Simulation summary

crystal; symmetry; case; experiment; theory; remark; net magnetization [μB/atom]
Cs2MnBr6; #225; -; -; PBEsol+U; -; 0.3
Pd2Ni3; #166; (10-11) surface, film thickness 6.8 Å; -; r²SCAN; -; 0.6
LaMnSbO6; #149; (11-20) surface, film thickness 5.1 Å; -; HISS; -; 0.3
CrFeCoGa; F-43m; -; saturation moment per atom = 0.5175 μB (cubic quaternary Heusler, LiMgPdSn type, 8 K, magnetisation isotherm); HISS; -; 1.5
Ca3FeN3; Cmcm; -; -; MS1; -; 0.4
Fe4Pt2Pd2Ni; C2/m; (100) surface, 10.7 Å film; -; r²SCAN; -; 1.7
CrNi5; P4/mmm; (110) surface, 8.6 Å film; -; PBEsol; doubtful: the cells may be in different spin or electronic states, so their differences needn't come from the stated change; 0.5
Mn3Ni; I4/mmm; (100) surface, 8.7 Å film; -; LDA; doubtful; 0.5
SrAgCrTe3; #11; (010) surface, film thickness 6.3 Å; -; PBEsol; -; 0.5
MnVSb2O8; #65; -; -; r2SCAN+rVV10; -; 0.5
Mn2Co2SiGe; P-6m2; -; -; vdW-DF2; -; 0.8
MnIrCl6; C2; -; -; r2SCAN+rVV10; -; 0.5